HfN (P63/mmc), -0.75% uniaxial strain along [0001]
functional: HISS
V/N: 11.4 Å³/atom
experiment: unstrained HfN (Fm-3m): volume = 11.53 Å³/atom (diffraction)

tetragonal Be8CoIrAl2 (P-4m2), +1% uniaxial strain along [100], other dimensions held
functional: PET-OMAD-S (machine-learned potential)
elastic strain energy: 0.958 meV/atom
tension-positive uniaxial stress: 3.294 GPa

Zr2AlB (R-3m)
functional: PBEsol+SOC
V/N: 17.8 Å³/atom

cinnabar (HgS) (P3221)
functional: LDA
VRH shear modulus G: 17.97 GPa
Hill Young's modulus E_H: 46.08 GPa
second-order elastic constant C11: 55.35 GPa
second-order elastic constant C12: 17.17 GPa
second-order elastic constant C13: 27.64 GPa
experiment: C11 = 35 GPa (α (cinnabar)), C12 = 7.02 GPa (α (cinnabar), single crystal, constant electric field), C13 = 8.66 GPa (α (cinnabar), single crystal, constant electric field)

rhombohedral Mn6Zn7 (R-3m)
functional: HSE06
remark: not the ground state
net spin moment: 1.95 μB per atom

orthorhombic Ge2SeTe (Pmn2_1)
functional: SCAN
conduction-band effective mass: 0.32 mₑ

tetragonal ScNi2Ga7 (I4/mmm)
functional: SevenNet-0 (machine-learned potential)
second-order elastic constant C44: 16.47 GPa
ν_VRH: 0.387
longitudinal wave velocity of the polycrystalline aggregate: 3.977 km/s
shear sound speed (polycrystalline): 1.705 km/s
θ_D from elastic constants: 226.9 K

tetragonal ZrTaTi2V2Ru2 (P-4m2)
functional: r2SCAN
calculated E_gap: 0.00 eV

trigonal Hf3S5Te (P3m1)
functional: HSE06+D3(BJ)
remark: doubtful: it includes the strain energy of another functional's geometry
ΔE_f: -1.70 eV per atom

tetragonal Sc4MoIr3 (I4/mmm)
functional: HSE06
N(E) within ~0.2 eV of E_F: 0.412 states/eV per atom

monoclinic In2GaAs3 (C2/m), +2% biaxial strain in the (001) plane, other dimensions held
functional: SevenNet-0 (machine-learned potential)
remark: doubtful: this method may have relaxed the cell to another structure than the given one
elastic strain energy: 5.744 meV/atom
average in-plane stress (tensile positive): 1.857 GPa

In3Al2P4As (Imm2)
functional: PET-OMat-S (machine-learned potential)
θ_D from elastic constants: 337.2 K

trigonal BaMgAg2Nb2O8 (P-3)
functional: HSE06
calculated smallest direct gap: 4.405 eV

Au5Cu3 (I4mm)
functional: r2SCAN
cell length a: 4.008 angstrom
c-axis lattice parameter: 15.30 angstrom
D_calc: 15.88 g cm⁻³
nearest-neighbor distance averaged over all atoms: 2.675 angstrom
minimum first-shell coordination distance d_min of Cu: 2.595 angstrom
d_max from Cu to its first coordination shell: 2.835 angstrom

rhombohedral V5Al2C3 (R-3m)
functional: rVV10+SOC
N(E) within ~0.2 eV of E_F: 0.521 states/eV per atom

orthorhombic PdFe5B2 (Immm)
functional: PBEsol
V/N: 10.2 Å³/atom

tetragonal Cu2CoAl4 (P4/mmm)
functional: MACE-MPA-0 (machine-learned potential)
second-order elastic constant C44: 69.54 GPa
ν_VRH: 0.314
longitudinal wave velocity of the polycrystalline aggregate: 6.390 km/s
shear sound speed (polycrystalline): 3.328 km/s
θ_D from elastic constants: 461.3 K

triclinic C6Al2Cl10N2S4 (P-1), at 1 GPa
functional: HSE06+D3(BJ)
calculated E_gap: 1.49 eV

orthorhombic MnAlGe (Pmmn), spins up-up-down-down
functional: r2SCAN
remark: doubtful
V/N: 15.4 Å³/atom
experiment: MnAlGe (P4/nmm): volume = 15.15 Å³/atom (diffraction)

monoclinic Cs2KAg3O6 (C2/m)
functional: BLYP+D3
remark: doubtful
conduction-band effective mass: 1.16 mₑ

orthorhombic Pb2CdSnTe4 (Imma), Imma order with 62% unlike pairs
functional: PBEsol
total energy with respect to the Cmmm-ordered phase: -12.21 meV/atom

monoclinic Cd2MgZn3S6 (Pm)
functional: r2SCAN
V/N: 21.9 Å³/atom

double perovskite Ba2UZnO6
functional: HISS
calculated smallest direct gap: 4.524 eV

monoclinic TaMo2Se6 (Cm), -2.4% biaxial strain in the (001) plane
functional: LDA
N(E) within ~0.2 eV of E_F: 0.452 states/eV per atom